{"formula": "K1 La1 O6 Ti2", "sg": "Amm2", "case": "biaxial ε∥ = -1%, (001) plane", "xc": "vdW-DF-C09", "theoretical Eg^dir [eV]": 2.043}
{"formula": "zinc-blende indium arsenide", "case": "+1% axial strain in the [111] direction", "xc": "HSEsol", "theoretical Eg^dir [eV]": 0.304, "measured": "unstrained InAs (F-43m): band gap 0.36 eV"}